Computed values

Al3 P1 Se3 (Cc) was studied in DFT (r2SCAN), where its magnetic moment equals 0.00 Bohr magnetons per atom. Within DFT (r2SCAN), TaZn (Fd-3m) is found to have a magnetic moment of 0.00 Bohr magnetons per atom. BaPdF6 (barium hexafluoropalladate(IV)) (R-3m) was studied in r²SCAN+rVV10, where its magnetic moment equals 0.00 Bohr magnetons per atom. Within DFT (r2SCAN), Hf1 Os1 Si1 (Pnma) is found to have a magnetic moment of 0.00 Bohr magnetons per atom. Cs2 Hf1 Se1 Te2 (C2221) was studied in DFT (r2SCAN), where its magnetic moment equals 0.00 Bohr magnetons per atom. Within DFT (r2SCAN), B2 Fe1 V1 (Amm2) is found to have a magnetic moment of 0.55 Bohr magnetons per atom. Within PBE+U, Cr4 H3 O8 (Pm) is found to have a magnetic moment of 0.73 Bohr magnetons per atom. Within r²SCAN+U+rVV10, SrNi2(PO4)2·2H2O (C2/m) is found to have a magnetic moment of 0.00 Bohr magnetons per atom. As measured, Au1 Mn1 Sn1 (F-43m) has a saturation moment per atom of 1.267 μB (saturation magnetisation). Au1 Mn1 Sn1 (F-43m) was studied in DFT (r2SCAN), where its magnetic moment equals 1.40 Bohr magnetons per atom. LiAgS (Cmc21) was studied in DFT (r2SCAN), where its magnetic moment equals 0.00 Bohr magnetons per atom. Within DFT (PBE), B12 Na1 (Fm-3m) is found to have a magnetic moment of 0.00 Bohr magnetons per atom. Au1 Lu1 Se2 (P2/c) was studied in r²SCAN+rVV10, where its magnetic moment equals 0.00 Bohr magnetons per atom.